Calculated properties

GGA-PBE run on Nb2AsP (Cm), -1.5% uniaxial strain along [100] finished: average DOS within approximately ±0.4 eV of the Fermi level = 0.287 states/eV per atom
PBE0 run on orthorhombic Sn2CSi5 (Cmm2) (remark: doubtful: the k-points may have missed a band edge, or a crossing of bands) finished: calculated band gap E_g = 0.42 eV
GGA-PBE run on β-Ag2Te, biaxial ε_∥ = +0.8%, (010) plane finished: calculated band gap E_g = 0.00 eV [lab value: unstrained Ag2Te (P21/c): band gap = 0.06 eV]
GGA-PBE run on MgPt (P213), -1.5% biaxial strain in the (001) plane finished: calculated band gap E_g = 0.00 eV
MACE-MPA-0 (machine-learned potential) run on monoclinic SnGe3Si2Sb8 (Pm) finished: frequency of the lowest Γ-point optical mode (negative values denote imaginary frequencies) = -37.82 cm⁻¹
GGA-PBEsol run on VSe2, sheet, +2% biaxial strain in its plane (remark: doubtful: the gap is so narrow that the bands may be crossed or inverted) finished: calculated band gap E_g = 0.13 eV
GGA-PBEsol run on monoclinic scandium indium gallium nitride (ScIn2GaN4) (Cm), biaxial ε_∥ = -0.5%, (001) plane finished: energy relative to the unstrained structure = 0.548 meV/atom, mean in-plane stress (negative in compression) = -1.136 GPa
AM05 run on tetragonal barium strontium titanium oxide (Ba2SrTi3O9) (P4mm), biaxial ε_∥ = +0.5%, (100) plane finished: calculated smallest direct gap = 2.365 eV
r2SCAN+rVV10 run on 1T-TiSe2 (P-3m1), at 1.5 GPa finished: average DOS within approximately ±0.2 eV of the Fermi level = 0.215 states/eV per atom, ⟨v_F⟩ = 3.573 10⁵ m/s
TPSS run on rhombohedral Sn2SSe (R-3m), biaxial ε_∥ = -2%, (10-10) plane finished: energy relative to the unstrained structure = 5.050 meV/atom, mean in-plane stress (negative in compression) = -1.509 GPa
r2SCAN meta-GGA run on BaCaZr2O6 (P4/mmm) finished: mean atomic volume = 14.4 A^3/atom
DFT-LDA run on trigonal gallium aluminum phosphide (GaAl2P3) (P3m1), at the lattice parameters of GaAl2As3 finished: frequency of the lowest Γ-point optical mode (negative values denote imaginary frequencies) = 89.33 cm⁻¹
PET-MAD-S 1.6 (machine-learned potential) run on tetragonal magnesium titanium silicide (MgTi11Si8) (P4/m), biaxial ε_∥ = -0.8%, (001) plane finished: energy relative to the unstrained structure = 1.629 meV/atom, mean in-plane stress (negative in compression) = -2.171 GPa
PET-OMAD-S (machine-learned potential) run on monoclinic Si2CGe (Cm), uniaxial strain ∥ [100]: -2.4% finished: mean atomic volume = 14.9 A^3/atom
r2SCAN meta-GGA run on A15 V3Si (Pm-3n), +1.5% biaxial strain in the (001) plane (remark: doubtful: the average over energy may be far from the value at the Fermi level itself, and can even change the other way) finished: average DOS within approximately ±0.2 eV of the Fermi level = 1.263 states/eV per atom
GGA-PBEsol run on monoclinic lanthanum scandium hafnium oxide (LaScHf2O7) (C2/c), C2-ordered, unlike-pair fraction 33% finished: crystal density = 6.202 g/cm³, average distance from each atom to its closest neighbor = 2.005 Å, unit-cell parameter a = 11.95 Å, unit-cell edge length b = 9.324 Å, lattice parameter c = 6.871 Å, conventional unit cell angle β = 114.0 °